When hcp Co (P63/mmc) is calculated with r2SCAN meta-GGA, the V/N is 10.6 Å³/atom. Measurements on Co (P63/mmc) find a volume of 11.07 Å³/atom (diffraction). We ran r2SCANh on brannerite-type zinc metavanadate (C2/m) and found that its V/N is 11.2 Å³/atom. In experiments on ZnV2O6 (C2), the volume is 11.07 Å³/atom (diffraction). When PtTe (R$\bar{3}$m) is calculated with r2SCAN+D4, the V/N is 23.9 Å³/atom. Measurements on it find a volume of 22.65 Å³/atom (diffraction). When Rb$_2$Se$_2$O$_7$ (C2/c) is calculated with r2SCAN meta-GGA, the V/N is 18.2 Å³/atom. We ran r2SCAN meta-GGA on Ca2Cu3Zn8Al6 (R-3m) and found that its V/N is 15.8 Å³/atom. When Nb$_3$Tc$_4$In$_2$ (I4/mmm) is calculated with DFT (PBEsol), the V/N is 16.8 Å³/atom. When ZnWN$_2$ (P$\bar{6}$m2) (spin-unpolarized) is calculated with HSE06 hybrid DFT, the V/N is 10.6 Å³/atom. We ran r2SCAN+rVV10 on YInS2 (R-3m) and found that its V/N is 25.3 Å³/atom. When Sr7Bi2F10 (I4/mmm) is calculated with r2SCAN meta-GGA, the V/N is 20.2 Å³/atom. We ran r2SCAN meta-GGA on MgZnNbO$_2$F$_3$ (Pmn2$_1$) and found that its V/N is 11.2 Å³/atom. We ran r2SCAN meta-GGA on Pd$_2$H$_3$ (Fdd2) and found that its V/N is 8.3 Å³/atom. We ran r2SCAN meta-GGA on ZrSn$_2$O$_6$ (Pca2$_1$) and found that its V/N is 12.1 Å³/atom. When GaIrSe$_3$ (R3m) is calculated with r2SCAN+rVV10, the V/N is 22.2 Å³/atom. When NdCrS$_3$ (Pnma) is calculated with r2SCAN meta-GGA, the V/N is 19.2 Å³/atom. When Sn5TeS4 (Cc) is calculated with r2SCAN meta-GGA, the V/N is 27.8 Å³/atom. We ran r2SCAN+rVV10 on SrSe$_2$ (I4/mcm) and found that its V/N is 27.3 Å³/atom.